Computed values

elpasolite Cs2NaBiF6 [Fm-3m] by HSE06, of the electrons alone, at long wavelengths → refractive index anisotropy (Δn) 0.000, refractive index 1.516
MoSe₂ [P31m] by r2SCAN, of the electrons alone, at long wavelengths → refractive index anisotropy (Δn) 1.797, refractive index 4.843 [lab value: MoSe2 (2H, P63/mmc): refractive index 4.8 (at 630 nm, Kramers-Kronig reflectivity); MoSe2 (layered, uniaxial, P63/mmc): size of the birefringence 1.44 (at 1550 nm, optically negative, spectroscopic ellipsometry)]